## Ba2RuTaO6 in P4/mmm
MACE-MPA-0 (machine-learned potential) results
softest optical mode frequency at q = 0 (negative if unstable): 87.11 cm^-1

## N₅Ti₈ in P-4m2, (100) plane strained biaxially by -0.75%
GGA-PBEsol results
density of states within about 0.4 eV of the Fermi energy: 0.548 states/eV per atom
strain-induced change in total energy: 1.540 meV per atom
average in-plane normal stress (+ tensile, − compressive): -2.903 GPa

## PbSi3C2Ge2 in Pm
LAK results
calculated energy gap: 0.0 eV

## CuPt-type In₀.₅Al₀.₅P
PBE+D3 results
harmonic mean of the directional hole effective masses: 0.258 m_e

## S₆Sn₂V in P-3m1, (0001) plane strained biaxially by -2%
PBE+D3(BJ) results
largest atomic spin magnetic moment: 1.014 Bohr magnetons
strain-induced change in total energy: 7.606 meV per atom
average in-plane normal stress (+ tensile, − compressive): -3.230 GPa

## NaCl-type strontium sulphide
revPBE results
atomic volume: 29 Å³/atom
measured: volume = 27.14 Å³/atom (diffraction)

## Pd3Ni3Si2 in Pmmm
SevenNet-l3i5 (machine-learned potential) results
incompressibility: 190 GPa

## AuCu3-type In₃Sc in Pm-3m
GGA-PBEsol results
theoretical density: 7.319 g/cc
mean nearest-neighbor separation: 3.149 Å
unit-cell parameter a: 4.454 Å
average distance from the Sc site to its 12 nearest neighbors: 3.149 Å
measured: a = 4.477 Å (Cu3Au type)

## TiO₂ (titania) in P3₂21
HSE06 hybrid DFT results
calculated energy gap: 5.1 eV
measured: TiO2 (I41/amd): optical gap = 3.2 eV (the edge, not the first allowed direct transition, at room temperature, by optical absorption)

## C₂TaTi in R-3m
SevenNet-0 (machine-learned potential) results
atomic volume: 11 Å³/atom

## Al₂NbO₈Ta in Pnc2
GGA-PBEsol results
E_form: -3.0 eV/atom

## La₂NiS₄ in I4/mmm
HSE06 hybrid DFT results
magnetic moment: 0.1 Bohr magnetons per atom

## ZnSiO₃ (zinc metasilicate) in Ibam, -0.75% uniaxial strain parallel to [100]
HSE06@PBE results
calculated lowest direct band-gap energy E_dir: 5.599 eV

## 3R-CuO₂Rh
GGA-PBEsol results
atomic volume: 12 Å³/atom
measured: volume = 11.71 Å³/atom (diffraction)

## B₂Ga₂W in Imm2, (100) plane strained biaxially by -1.6%
GGA-PBE results
unit-cell parameter a: 3.274 Å
lattice constant b: 6.997 Å
c lattice constant: 5.493 Å
theoretical density: 9.103 g/cc
mean nearest-neighbor separation: 2.042 Å
d_min(B–first shell): 1.703 Å

## fluorite-type magnesium difluoride
GGA-PBE results
calculated lowest direct band-gap energy E_dir: 6.696 eV
measured: MgF2 (P42/mnm): band gap = 12.4 eV (reflectance)